At1 Cl2 I1 (P-1), at 0.5 GPa; ωB97X; calculated smallest direct gap: 5.425 eV
Pb5 Se2 Te5 Zn2 (R3m); HSE06; calculated smallest direct gap: 1.157 eV
CuAu-ordered In0.5Ga0.5P (P-4m2), +2.4% biaxial strain in the (001) plane, other dimensions held; PBE0@PBE; calculated smallest direct gap: 2.119 eV [experiment: unstrained In0.5Ga0.5P (alloy, F-43m): band gap 1.98 eV]
rhombohedral KNbO3 (R3m); DSH; calculated smallest direct gap: 5.976 eV
Hf1 O3 Pb1 (P6_3/mmc); DD-PBE0; calculated smallest direct gap: 4.237 eV [experiment: Hf1 O3 Pb1 (perovskite, Pbam): band gap 3.4 eV (optical measurement)]
ordered Mg0.5Zn0.5Se0.25Te0.75 (P-4m2); AK13; calculated smallest direct gap: 2.938 eV
SnHgZn2S4 (I-42m), -2% biaxial strain in the (001) plane; r²SCAN; calculated smallest direct gap: 1.590 eV
Fe1 O1 Se1 (P2_1/c); HSE06; calculated smallest direct gap: 3.017 eV
AlAs (Pa-3); PBE0; calculated smallest direct gap: 1.708 eV [experiment: AlAs (phase not stated): smallest direct gap 3.13 eV (4 K)]
chalcopyrite MgSiN2 (I-42d), -2.4% biaxial strain in the (001) plane; LAK; calculated smallest direct gap: 4.867 eV [experiment: MgSiN2 (Pna21): smallest direct gap 6.35 eV (film, optical transmittance)]
ordered In0.125Ga0.875Te0.375Se0.625 (P3m1), -1.5% biaxial strain in the (0001) plane; HSE06+D3; calculated smallest direct gap: 0.984 eV; energy difference ΔE with respect to the unstrained lattice: 4.430 meV per atom; avg. in-plane stress (+ = tension): -1.614 GPa
low-temperature monoclinic BaBiO3 (P2_1/c); HSE06; calculated smallest direct gap: 1.749 eV
post-perovskite MgGeO3 (Cmcm), +1% biaxial strain in the (100) plane; GLLB-SC; calculated smallest direct gap: 5.161 eV [experiment: unstrained MgGeO3 (Pbca): optical gap 5.68 eV (polycrystal, 295 K, diffuse reflectance)]
ordered Cd0.25Zn0.75O (R-3m), +2% biaxial strain in the (0001) plane, other dimensions held; HSE06; calculated smallest direct gap: 1.817 eV; median optical transition energy: 8.585 eV [experiment: Cd0.25Zn0.75O (alloy, P63mc): band gap 2.46 eV (film, near-band-edge luminescence)]
Ca1 Na1 Si1 Tl1 (F-43m); HISS; calculated smallest direct gap: 0.394 eV
Pb2MgSn2Se5 (R-3m); HSE06; calculated smallest direct gap: 0.460 eV